Computed values

At the HSE06+D3 level, rhombohedral F₂ILa (space group No. 166) shows a calculated band gap of 4.8 eV. According to HSE06, ScTiAg2 (space group Pmma) (on the lattice of ScTiPt2) has a calculated band gap of 0.0 eV. According to evGW0@r²SCAN, monoclinic K₂PbBr₄ (potassium lead bromide) (space group No. 12) has a calculated band gap of 4.8 eV. At the SOGGA level, tetragonal AlSc₂Zr intermetallic (space group No. 123) (on the lattice of MgSc2Zr) shows a calculated band gap of 0.0 eV. In the lab, unstrained BP (F-43m) shows a band gap of 2.2 eV (powder, optical spectroscopy). At the evGW0@PBEsol level, zinc-blende boron phosphide (space group No. 216) (-1.2% biaxial strain in the (111) plane) shows a calculated band gap of 2.0 eV. According to HSE06, monoclinic Ti₆TaMoGe₄ (titanium tantalum molybdenum germanide) (space group No. 12) has a calculated band gap of 0.0 eV. At the rVV10 level, HfNb2O4 (space group I41/amd) shows a calculated band gap of 0.0 eV. As measured, unstrained MoTe2 (2H, P63/mmc) has a band gap of 1.0 eV. According to B3LYP, 3R-molybdenum ditelluride (space group No. 160) (+3% biaxial strain in the (0001) plane, other dimensions held) has a calculated band gap of 1.3 eV. In experiments on ZrGe (Pnma) at ambient pressure, the band gap is 0 eV (metallic, no gap). According to HISS+SOC, monoclinic zirconium monogermanide (space group No. 8) (at 3 GPa) has a calculated band gap of 0.0 eV. At the r²SCAN+D3(BJ) level, monoclinic Ga₄S₂SeTe (space group No. 8) shows a calculated band gap of 1.3 eV. At the DD-RSH-CAM+SOC level, Mg4ZnS5 (space group R3m) shows a calculated band gap of 4.9 eV. According to HSE06, SrAsPN4 (space group Cc) has a calculated band gap of 4.3 eV. At the optB86b-vdW level, cubic Fe₂Ni intermetallic (space group No. 227) shows a calculated band gap of 0.0 eV. In the lab, LaNi2P2 (I4/mmm) at ambient pressure shows a band gap of 0 eV (metallic, no gap). At the SCAN level, tetragonal LaNi₂P₂ (lanthanum nickel phosphide) (space group No. 139) (at 2.5 GPa) shows a calculated band gap of 0.0 eV. At the HSE06 level, rhombohedral Na₃CrH₆ (sodium chromium hydride) (space group No. 148) shows a calculated band gap of 4.7 eV. At the HSEsol level, rhombohedral Zr₃N₂ (zirconium nitride) (space group No. 166) (+2.4% uniaxial strain along [1-100], other dimensions held) shows a calculated band gap of 0.0 eV. According to HSE06, orthorhombic HfTa₂NbC₄ (hafnium tantalum niobium carbide) (space group No. 47) has a calculated band gap of 0.0 eV. At the HSE06 level, LuTeCl (space group P4/nmm) (on the lattice of CeTeCl) shows a calculated band gap of 1.6 eV. At the HSE06 level, trigonal Ga₂InPSb₂ (space group No. 156) (at 6 GPa) shows a calculated band gap of 0.0 eV. At the r²SCAN+SOC level, tetragonal NbW₄ intermetallic (space group No. 139) shows a calculated band gap of 0.0 eV. According to r2SCAN, monoclinic Ba₂Ge₃Pd₂Si₃ (space group No. 5) has a calculated band gap of 0.0 eV. At the OFR2 level, cubic TiAuAl intermetallic (space group No. 216) shows a calculated band gap of 0.8 eV. According to HSE06, HfMo3C2N2 (space group P-3m1) has a calculated band gap of 0.0 eV. According to HSE12s, tetragonal Ta₄W intermetallic (space group No. 87) has a calculated band gap of 0.0 eV.